Computed values

At the GGA-PBEsol level, a (100) thin film of lanthanum vanadite (LaVO3) (approximately 8 Å thick, with Se on the outermost O sites) shows a work function of 5.13 eV.
According to r²SCAN, a (010)-oriented surface of NbRuP (Pnma) (5.6 Å thick) has a work function of 4.39 eV.
At the HSE level, a (100) film of BaInP (about 8 Å thick (on the ordered crystal's own axes)) shows a calculated band gap of 0.00 eV.
According to LDA, the (101) surface of LaNi4Si2 (I4/mcm) (10.3 Å film) (remark: doubtful: it includes the strain energy of another functional's geometry) has a surface energy of 2.03 J/m².
At the r²SCAN level, a (100)-oriented surface of ScRuCoP2 (I-4m2) (7.6 Å thick) shows a density of states within about 0.2 eV of the Fermi level of 0.592 states/eV per atom.
At the r2SCAN+rVV10 level, an antimony atom occupying a germanium lattice site (site 2 of 2) in ordered CoGe0.5Si0.5 (R3) (1 in every 8 substituted) (remark: doubtful: it includes the strain energy of another functional's geometry) shows a substitution energy of 1.52 eV.
According to MACE-MPA-0 (machine-learned potential), Ti5NbCo6 (Immm) has a formation energy of -0.34 eV per atom.
When undoped Ba3SiO (orthorhombic inverse perovskite, Pnma) is measured, the band gap is 0.62 eV (ceramic, 300 K, diffuse reflectance). At the HSE level, a hydrogen atom occupying an oxygen lattice site in Ba3SiO (Imma) (1 in every 6 substituted) shows a calculated widest gap near the Fermi level of 0.399 eV and a calculated gap between filled and empty levels of 0.000 eV.
According to GGA-PBEsol, In substituting for Pd in PdSnF6 (P-31c) (1 in 6) has a density of states within about 0.4 eV of the Fermi level of 0.502 states/eV per atom.
At the HSE level, the neutral titanium vacancy in ZrTi2In5 (I4/mmm) (32-atom supercell, elemental reference states) (remark: doubtful: it includes the strain energy of another functional's geometry) shows a formation energy of 1.26 eV.
At the r2SCAN+SOC level, a selenium atom occupying a sulfur lattice site (site 2 of 2) in Sc4CS3 (I4/mmm) (1 in every 12 substituted) (remark: doubtful: it includes the strain energy of another functional's geometry) shows a substitution energy of 0.94 eV.
According to GGA-PBEsol, the neutral titanium vacancy (site 1 of 2) in NbWTi2O8 (Cmm2) (24-atom host supercell) has a density of states within about 0.4 eV of the Fermi level of 0.285 states/eV per atom.